First-principles data

- tetragonal Zr2AuIn2 [P-4m2, #115]: r2SCAN meta-GGA (remark: the magnetic order is undecided) net magnetization 0.0 Bohr magnetons per atom
- Fe5OsAl2 [Immm]: r2SCAN meta-GGA shear modulus 65 GPa, E-modulus 174 GPa
- triclinic CrZrSe3F [P-1, #2]: r²SCAN+rVV10 (remark: the magnetic order is undecided) maximum local magnetic moment 2.98 μB, magnetization 0.28 T, spin polarization ratio at the Fermi energy (absolute value) 76 %, energy gain of the FM state over the most stable alternative spin configuration 0.0 meV per magnetic atom
- monoclinic iron monoxide [C2/c, #15]: r²SCAN+U maximum local magnetic moment 3.39 μB, magnetization 0.00 T, energy gain of the FM state over the most stable alternative spin configuration -52 meV per magnetic atom [experimental value: FeO (Fm-3m): ordered moment = 4.03 μB (for Fe, for the composition Fe₀.₉₉O, at 8 K, by neutron diffraction, on a powder)]
- Ba5C2F2 [C2/m]: r2SCAN meta-GGA density 4.89 g/cm^3, E_coh 4.03 eV per atom, electronic density of states at the Fermi level N(EF) 0.28 per eV per atom
- orthorhombic In2Ge3Sb2 [Imm2, #44]: r²SCAN+rVV10 average volume per atom 29 A^3/atom
- monoclinic Mn2(CN2)S2 [C2/m, #12]: r²SCAN+rVV10 density 3.38 g/cm^3, decomposition energy ΔEd (compound minus competing phases) 177 meV atom⁻¹, E_coh 4.81 eV per atom
- tetragonal CdIn2GeAs4(1 0 0) surface [P-42m, #111]: r²SCAN+rVV10 E_surf 0.8 J m⁻²
- cubic PaOs3B(1 0 0) surface [Pm-3m, #221]: r2SCAN meta-GGA E_surf 2.7 J m⁻²
- monoclinic CaCu3O4 [P2/m, #10]: r²SCAN+U net magnetization 0.0 Bohr magnetons per atom
- Sc2CF2 [P-3m1]: r²SCAN+rVV10 formation enthalpy -2.7 eV per atom
- triclinic Ba2CuTaTe5 [P-1, #2]: r2SCAN meta-GGA average volume per atom 35 A^3/atom